Within DFT-PBEsol, LaLu3S4 in Pm-3m is found to have a density of states N(E) averaged over approximately E_F ± 0.4 eV of 0.435 states/eV per atom, a Hill-averaged shear modulus G_H of 42.58 GPa, a Young's modulus E in the Hill approximation of 112.5 GPa, a highest zone-center phonon frequency of the computed cell of 360.6 cm⁻¹, a mixing energy relative to LaS and LuS in the Fm-3m structure of 81.53 meV per atom and a ν (Hill average) of 0.321.
Within LAK, B2 TiRu in Pm-3m is found to have a density of states N(E) averaged over approximately E_F ± 0.4 eV of 0.230 states/eV per atom.
MgPbSe2 in P4/mmm was studied in SCAN, where its density of states N(E) averaged over approximately E_F ± 0.4 eV equals 0.022 states/eV per atom and its mixing energy relative to PbSe and MgSe in the Fm-3m structure equals 142.0 meV per atom.
Within DFT (LDA), NbV in Pm-3m is found to have a density of states N(E) averaged over approximately E_F ± 0.4 eV of 1.494 states/eV per atom, a highest zone-center phonon frequency of the computed cell of 249.9 cm⁻¹ and a mixing energy relative to V and Nb in the Im-3m structure of 61.75 meV per atom.
Within DFT-PBE, Ir3RhAl4 in Im-3m (remark: doubtful) is found to have a density of states N(E) averaged over approximately E_F ± 0.4 eV of 0.276 states/eV per atom.
NbMo2B6 in R-3m was studied in DFT-PBEsol, where its density of states N(E) averaged over approximately E_F ± 0.4 eV equals 0.378 states/eV per atom, its Hill-averaged shear modulus G_H equals 168.5 GPa, its Young's modulus E in the Hill approximation equals 427.6 GPa, its highest zone-center phonon frequency of the computed cell equals 885.0 cm⁻¹, its mixing energy relative to NbB2 and MoB2 in the P6/mmm structure equals -10.18 meV per atom and its ν (Hill average) equals 0.269.
Mo6SiGe in Pm-3 was studied in DFT (r2SCAN), where its density of states N(E) averaged over approximately E_F ± 0.4 eV equals 0.469 states/eV per atom and its mixing energy relative to Mo3Si and Mo3Ge in the Pm-3n structure equals 1.818 meV per atom.
fcc Al was studied in DFT (r2SCAN), where its density of states N(E) averaged over approximately E_F ± 0.4 eV equals 0.374 states/eV per atom.
Al3Cu in Pm-3m was studied in DFT-PBE, where its density of states N(E) averaged over approximately E_F ± 0.4 eV equals 0.350 states/eV per atom.
Within DFT-PBEsol, HfGeS in P4/nmm (remark: doubtful) is found to have a density of states N(E) averaged over approximately E_F ± 0.4 eV of 0.123 states/eV per atom.
Within SCAN, fcc Rh is found to have a density of states N(E) averaged over approximately E_F ± 0.4 eV of 1.264 states/eV per atom.
Hf4C3N in Pm-3m was studied in DFT (LDA) (remark: doubtful), where its density of states N(E) averaged over approximately E_F ± 0.4 eV equals 0.180 states/eV per atom.
Ni2RuAl3 in P-3m1 was studied in DFT-PBEsol, where its density of states N(E) averaged over approximately E_F ± 0.4 eV equals 0.500 states/eV per atom, its highest zone-center phonon frequency of the computed cell equals 370.5 cm⁻¹ and its mixing energy relative to RuAl and NiAl in the Pm-3m structure equals 3.001 meV per atom.
Within DFT-PBE, bcc Li (input structure in space group I-43d) is found to have a density of states N(E) averaged over approximately E_F ± 0.4 eV of 0.475 states/eV per atom and an energy relative to the body-centred cubic (bcc) structure of 0.54 meV per atom.
Within DFT (LDA), Si4Ge3C in P-43m is found to have a density of states N(E) averaged over approximately E_F ± 0.4 eV of 0.079 states/eV per atom.
Within DFT-PBE, gamma-TiAl is found to have a density of states N(E) averaged over approximately E_F ± 0.4 eV of 0.872 states/eV per atom.
rhombohedral Bi in R-3m was studied in DFT-PBEsol (remark: doubtful), where its density of states N(E) averaged over approximately E_F ± 0.4 eV equals 0.194 states/eV per atom.
Within DFT-PBEsol, HfMg2B6 in R-3m is found to have a density of states N(E) averaged over approximately E_F ± 0.4 eV of 0.232 states/eV per atom, a Hill-averaged shear modulus G_H of 155.8 GPa, a Young's modulus E in the Hill approximation of 366.3 GPa, a highest zone-center phonon frequency of the computed cell of 792.3 cm⁻¹, a mixing energy relative to MgB2 and HfB2 in the P6/mmm structure of 70.47 meV per atom and a ν (Hill average) of 0.175.
Within DFT (r2SCAN), TiAl3 in Fmmm is found to have a density of states N(E) averaged over approximately E_F ± 0.4 eV of 0.429 states/eV per atom.
Within WC, bcc Cr is found to have a density of states N(E) averaged over approximately E_F ± 0.4 eV of 0.733 states/eV per atom.
Within DFT-PBE, face-centered cubic Pt is found to have a density of states N(E) averaged over approximately E_F ± 0.4 eV of 1.559 states/eV per atom.
Ta in Im-3m was studied in DFT (r2SCAN), where its density of states N(E) averaged over approximately E_F ± 0.4 eV equals 1.234 states/eV per atom, its Drude ħω_p (rms average over x, y and z) equals 8.859 eV and its direction-averaged resistivity scaling figure of merit (ρ_0λ) equals 4.329 10⁻¹⁶ Ω m². In the lab, it shows a plasma energy of 7.2 eV (295 K, Drude fit).
Within DFT-PBEsol, rock-salt TiN in Fm-3m is found to have a density of states N(E) averaged over approximately E_F ± 0.4 eV of 0.402 states/eV per atom, a Drude ħω_p (rms average over x, y and z) of 7.923 eV and a direction-averaged resistivity scaling figure of merit (ρ_0λ) of 5.940 10⁻¹⁶ Ω m². In the lab, TiN (Fm-3m) shows a plasma energy of 7 eV.
Cr3Mo in Fm-3m was studied in DFT-PBE, where its density of states N(E) averaged over approximately E_F ± 0.4 eV equals 0.759 states/eV per atom.